Formula  Space group  Method  Atomic volume [Å3/atom]  expt.
monoclinic C₁₈H₁₆BrNO₄  P2₁  r2SCAN+rVV10  10  -
triclinic C₄H₁₂Cl₃N₄O₂Rh  P1̄  r2SCAN+rVV10  11  -
tetragonal Rb₂CuCdF₆ (rubidium copper cadmium fluoride)  P4/mmm  DFT (r2SCAN)  15  -
monoclinic TlS₂IO₈  C2/m  DFT (r2SCAN)  18  -
hexagonal ScPt₂B (scandium platinum boride)  P6₂22  DFT (r2SCAN)  15  -
orthorhombic RbCeZnSe₃ (rubidium cerium zinc selenide)  Cmcm  r2SCAN+rVV10  30  -
orthorhombic Bi₂O₃ (bismuth oxide)  Fdd2  DFT (r2SCAN)  18  Bi2O3 (P-421c): volume 16.91 Å³/atom (diffraction)
monoclinic KCe(CO₃)(PO₄)  P2₁  DFT (r2SCAN)  14  -
UV2O6  P-31m  r2SCAN+U  11  -
monoclinic Zr₃Fe intermetallic  C2/m  DFT (r2SCAN)  20  Zr3Fe (Cmcm): volume 20.09 Å³/atom (diffraction)
Cs2AgVCl6  C2/m  r2SCAN+U+rVV10  28  -
monoclinic PbFePuO₅ (lead iron plutonium oxide)  C2/c  r2SCAN+U  16  -
orthorhombic Ti₃CO₂  Fddd  DFT (r2SCAN)  10  -
orthorhombic MgRh₅ intermetallic  Cmmm  DFT (r2SCAN)  14  -
tetragonal MgPd₃ intermetallic  I4/mmm  DFT (r2SCAN)  15  -
VBO4  I-4  DFT (r2SCAN)  14  -